Simulation summary

With HSE12, we obtain for NOCl (nitrogen oxychloride) (P21/c) (under 4 GPa pressure) a computed Eg (direct) of 2.989 eV.
With DD-RSH-CAM, we obtain for Ca4PI5 (C2/m) a computed Eg (direct) of 3.720 eV.
With GLLB-SC, we obtain for CsRbV2N4 (F-43m) (+1% uniaxial strain parallel to [110]) a computed Eg (direct) of 1.258 eV.
With DD-r2SCANH, we obtain for HgHfF6 (R-3) a computed Eg (direct) of 9.892 eV.
With HSEsol, we obtain for Ag4OSe (P4mm) a computed Eg (direct) of 2.386 eV.
Calculations on CaSbO2Cl (P21/m) ((001)-plane biaxial strain: +2%) with TASK yield a computed Eg (direct) of 5.155 eV.
Calculations on LaH2Br (R-3m) (under 6 GPa pressure) with HISS yield a computed Eg (direct) of 4.060 eV.
Calculations on GaAl3N4 (Amm2) with DFT (r2SCAN) yield a computed Eg (direct) of 3.846 eV. When Al0.75Ga0.25N (alloy, wurtzite, P63mc) is measured, the band gap is 5.25 eV (film, 300 K, deep-UV photoluminescence).
Calculations on HfSnO4 (I-4m2) with DD-PBE0 yield a computed Eg (direct) of 6.086 eV.
With SCAN0, we obtain for HfSiO4 (hafnium orthosilicate) (I41/amd) a computed Eg (direct) of 8.658 eV.
With HISS+SOC, we obtain for Cd3Hg2S4Te (Imm2) ((100)-plane biaxial strain: -1.5%) a computed Eg (direct) of 0.995 eV, a ΔE vs. the undeformed cell of 3.483 meV atom⁻¹ and an average in-plane stress (tensile positive) of -1.384 GPa.
Calculations on orthorhombic lanthanum tantalate ((100)-plane biaxial strain: +3%, cell clamped out of plane) with hybrid DFT (HSE06) yield a computed Eg (direct) of 5.366 eV, a ΔE vs. the undeformed cell of 18.75 meV atom⁻¹ and an average in-plane stress (tensile positive) of 6.702 GPa.